First-principles data

r²SCAN+rVV10 run on PbTiO3 (space group P21/m) (remark: doubtful: it includes the strain energy of another functional's geometry) finished: formation energy per atom = -2.56 eV per atom [experimental value: PbTiO3 (macedonite, P4mm): formation enthalpy -1198.7 kJ/mol (298.15 K)]
WC run on Be2CdHgTe4 (space group I-4) (remark: doubtful: it includes the strain energy of another functional's geometry) finished: formation energy per atom = -0.30 eV per atom
PET-OMAD-S (machine-learned potential) run on Zr3PdPt2Zn3In3 (space group Imm2) finished: formation energy per atom = -0.55 eV per atom
hybrid DFT (HSE06) run on BaCaGe2O6 (space group Fm-3m) finished: formation energy per atom = -2.17 eV per atom
DFT (LDA) run on MgTiCu2 (space group Fm-3m) finished: formation energy per atom = -0.10 eV per atom
GAM run on CdHg2TeSSe (space group P21) finished: formation energy per atom = -0.17 eV per atom
DFT-PBEsol run on Cu3Se2 (space group R32) finished: formation energy per atom = -0.10 eV per atom [experimental value: Cu3Se2 (P-421m): formation enthalpy -98.9 kJ/mol (powder, 298.15 K, calorimetry)]
BEEF-vdW run on HfZrTiTeO5 (space group P1) finished: formation energy per atom = -2.76 eV per atom
PBEsol+D3(BJ) run on KGeAs (space group R3m) (remark: doubtful: it includes the strain energy of another functional's geometry) finished: formation energy per atom = -0.32 eV per atom
DFT-PBEsol run on Sc2TiNbO7 (space group Cm) finished: formation energy per atom = -3.15 eV per atom
SCAN run on Sr2PdCuAs2 (space group P-6m2) finished: formation energy per atom = -1.01 eV per atom
DFT (LDA) run on BaYS2F (space group P4/mmm) finished: formation energy per atom = -2.82 eV per atom